When AlCuAgNi (F-43m) is calculated with PBEsol, the volume is 13.1 Å³/atom.

We ran r2SCAN on NaKI₂ (R-3m) (+3% biaxial strain in the (0001) plane) and found that its volume is 40.0 Å³/atom.

When GaIn₃Se₃S (P3m1) (-4.5% biaxial strain in the (0001) plane) is calculated with PBE+D3(BJ), the energy relative to the unstrained cell is 35.09 meV/atom and the mean in-plane stress, positive in tension is -4.754 GPa.

When InSc₄B₂N₇ (Cm) is calculated with PET-OMat-S (machine-learned potential), the formation energy is -1.01 eV/atom.

In the lab, BaSi2 (orthorhombic, Pnma) shows a highest zone-centre phonon of 486 cm⁻¹ (film, Raman microscopy). We ran PBE on BaSi₂ (P6/mmm) (at 2 GPa) (remark: without LO-TO splitting) and found that its highest zone-center phonon frequency is 433 cm-1.

When CrNb₃N₄ (Imm2) (at 6 GPa) is calculated with r2SCAN, the volume is 10.0 Å³/atom.

We ran PBEsol on Ti3Co2NiSi3 (Amm2) (-3% uniaxial strain along [100]) and found that its volume is 12.5 Å³/atom.

In experiments on LaAlO3 (pseudocubic perovskite, R-3c), the density is 6.51 g/cm³ (single crystal, 298 K). We ran PBE on LaAlO3 (I4/mcm) and found that its lattice constant a is 5.396 Å, its lattice constant c is 7.684 Å, its density is 6.350 g/cm³, its mean distance to the nearest neighbour is 2.045 Å and its shortest distance from Al to another atom is 1.921 Å.

We ran PBE on Zn₂CdMgO₄ (Cm) (+2% biaxial strain in the (001) plane) and found that its lattice constant a is 12.51 Å, its lattice constant b is 3.439 Å, its lattice constant c is 5.764 Å, its density is 5.060 g/cm³, its mean distance to the nearest neighbour is 2.032 Å and its shortest distance from Cd to its first shell of neighbours is 2.179 Å.

When NbLi₂Se₂ (P-4m2) (+2.4% biaxial strain in the (001) plane, other dimensions held) is calculated with rSCAN, the density of states within about 0.2 eV of the Fermi level is 0.768 states/eV per atom, the energy relative to the unstrained cell is 7.176 meV/atom and the mean in-plane stress, positive in tension is 2.256 GPa.

We ran PBEsol on Al₄ZnMgO₈ (F-43m) and found that its Poisson's ratio (Hill average) is 0.282, its longitudinal speed of sound in a polycrystal is 9.026 km/s, its transverse speed of sound in a polycrystal is 4.973 km/s and its elastic Debye temperature is 779.2 K.

When Pt₂Pd₂GeSi₃ (Pm) is calculated with r2SCAN+rVV10, the calculated band gap is 0.00 eV.

We ran PBE+D3(BJ) on Ga₃InTe₄ (P3m1) (+0.8% biaxial strain in the (0001) plane) and found that its strain normal to the (0001) plane is -0.566 %.

When KScO2 (R-3m) (-1.6% biaxial strain in the (0001) plane) is calculated with PBE, the strain normal to the (0001) plane is 0.610 %.

We ran MS2 on NiBaS₂ (P4/nmm) (+2% uniaxial strain along [110], other dimensions held) and found that its density of states within about 0.2 eV of the Fermi level is 0.341 states/eV per atom.

We ran LDA on Cd₂SeTe (P3m1) and found that its volume is 30.1 Å³/atom.

As measured, In3Co (P42/mnm) has a volume of 20.68 Å³/atom (diffraction). We ran SevenNet-0 (machine-learned potential) on In₃Co (P4₂/mnm) and found that its volume is 21.4 Å³/atom.

When Sn₂Rb₂Cl₃I₃ (Pmmm) (at 0.5 GPa) is calculated with PBEsol, the volume is 39.0 Å³/atom.

When NaKCl₂ (P-3m1) (+0.75% biaxial strain in the (0001) plane) is calculated with LDA, the volume is 24.2 Å³/atom.

We ran LDA on a sheet of NbSSe (+3% biaxial strain in its plane) (remark: doubtful) and found that its work function is 6.01 eV.

Experiment gives unstrained BN (hexagonal, AA' stacking, P63/mmc) a highest zone-centre phonon of 1366 cm⁻¹ (Raman spectroscopy). We ran GFN1-xTB (tight binding) on h-BN (+0.8% uniaxial strain along [1-100]) (remark: without LO-TO splitting) and found that its highest zone-center phonon frequency is 1244 cm-1.

We ran Tersoff (force field) on SiGe₇ (P3m1) (-1.5% uniaxial strain along [0001]) and found that its lowest optical phonon at the zone centre (negative if imaginary) is 73.21 cm⁻¹.

When AlSb (F-43m) (+3% biaxial strain in the (110) plane) is calculated with PET-MAD-S 1.6 (machine-learned potential), the energy relative to the unstrained cell is 16.73 meV/atom and the mean in-plane stress, positive in tension is 2.994 GPa.

We ran MACE-MPA-0 (machine-learned potential) on ZrCaO₂Se (P4/mmm) and found that its elastic constant C44 is 25.19 GPa, its Poisson's ratio (Hill average) is 0.288, its longitudinal speed of sound in a polycrystal is 6.209 km/s, its transverse speed of sound in a polycrystal is 3.386 km/s and its elastic Debye temperature is 420.6 K.